First-principles data

[PBEsol] Cs2BaCd2S4 [C2/m]: calculated Eg^dir = 1.802 eV
[HSE06] RhC6N6H3 [P-31m], with the lattice vectors of CoC6N6H3: calculated Eg^dir = 7.498 eV
[mTASK] C31H27NO [P1], (100) plane strained biaxially by -1.2%: calculated Eg^dir = 2.603 eV
[HSE06] lithium niobate-type magnesium titanate, +1.5% uniaxial strain parallel to [1-100]: calculated Eg^dir = 5.344 eV, directionally averaged hole effective mass (harmonic mean) = 1.998 m0, strain energy = 1.805 meV/atom, applied uniaxial stress (σ > 0 for tension) = 3.773 GPa [observed: unstrained MgTiO3 (geikielite, R-3): band gap = 3.7 eV]
[HSE06+D3] C5H6N2O4 [P-1], 1.5 GPa: calculated Eg^dir = 4.923 eV
[GW (G0W0 from r²SCAN)] BaFSbSe2 [P2_1/c]: calculated Eg^dir = 2.490 eV
[PBEsol] K3AsS4 (potassium thioarsenate) [I-43m], with the lattice vectors of Rb3AsS4: calculated Eg^dir = 2.082 eV
[r2SCAN] Bi2ClS4Sc [C2/m]: calculated Eg^dir = 2.439 eV
[HSE06@PBE] ZnS [P63mc], +1% biaxial strain in the (0001) plane: calculated Eg^dir = 3.190 eV [observed: unstrained ZnS (sphalerite, F-43m): band gap = 3.7 eV (0 K)]
[HSE06@PBE] KAuCl4 (potassium tetrachloroaurate) [P2_1/c], +2.4% uniaxial strain parallel to [010]: calculated Eg^dir = 2.793 eV
[PBE0] Ne (neon) [P6_3/mmc], 1.5 GPa: calculated Eg^dir = 15.75 eV [observed: Ne (Fm-3m) at ambient pressure: band gap = 21.7 eV (exciton series limit in absorption and reflection)]
[HSE06] Ga3InPSb3 [Amm2], (100) plane strained biaxially by -1.5%: calculated Eg^dir = 0.621 eV, 50th-percentile optical transition energy = 3.993 eV
[r2SCAN] 87R-silicon carbide, (0001) plane strained biaxially by +2.4%: calculated Eg^dir = 3.464 eV [observed: unstrained SiC (3C, F-43m): smallest direct gap = 6.0 eV (298 K)]
[LDA] C24H16S2 [P2_1]: calculated Eg^dir = 1.713 eV
[rSCAN] Br2Cl4HfNa2 [C2/m]: calculated Eg^dir = 4.326 eV
[evGW0@r²SCAN] Al7P6Sb [Cm]: calculated Eg^dir = 1.489 eV
[mTASK] Ge2Se8SiSn [P-4], (100) plane strained biaxially by -1%: calculated Eg^dir = 2.861 eV
[r²SCAN+D3(BJ)] C8H10N2O3 [Cc], 8 GPa: calculated Eg^dir = 2.392 eV
[HSE03] As6In7P [R3m]: calculated Eg^dir = 0.329 eV
[HSE06+D3(BJ)] C4H4TlI3N2 [P-1], -0.75% uniaxial strain parallel to [010]: calculated Eg^dir = 2.940 eV
[r2SCAN] Ca3GeO5 [P-43m], on the lattice of Sr3GeO5: calculated Eg^dir = 2.746 eV
[LMBJ] K2MgCl2I2 [I4/mmm], at 2 GPa: calculated Eg^dir = 5.214 eV
[r²SCANh] InSc2Se4Tl [P2/m]: calculated Eg^dir = 1.109 eV
[PBEsol] wurtzite-stannite copper cadmium germanium sulfide, -1.6% uniaxial strain parallel to [001]: calculated Eg^dir = 0.502 eV [observed: unstrained Cu2CdGeS4 (orthorhombic, Pmn21): band gap = 2.05 eV]